Computed values

At the r²SCAN level, CsCl-type AlIr shows a volume of 13.5 Å³/atom. According to PET-MAD-S 1.6 (machine-learned potential), WTiHfN3 in P3m1, no. 156 (remark: doubtful: it relaxed to a cell whose proportions differ from the given one's by over 8%) has a volume of 10.5 Å³/atom. At the PBE+D3(BJ) level, ZnSe in P6_222, no. 180 shows a volume of 20.4 Å³/atom. Experiment gives ZnSe (F-43m) a volume of 22.76 Å³/atom (diffraction). At the PBEsol level, VTaO4 in Cmmm, no. 65 shows a volume of 10.9 Å³/atom. According to PBEsol, Zn3MgS2Se2 in P3m1, no. 156 has a volume of 21.6 Å³/atom. According to MACE-MPA-0 (machine-learned potential), GaAlO3 in Cm has a volume of 10.3 Å³/atom. At the rev-vdW-DF2 level, MoReSe4 in P-6m2, no. 187 shows a volume of 20.3 Å³/atom. At the MACE-MPA-0 (machine-learned potential) level, Ni3PtGeSi3 in Pm, no. 6 (+1.2% uniaxial strain along [010]) shows a volume of 13.4 Å³/atom.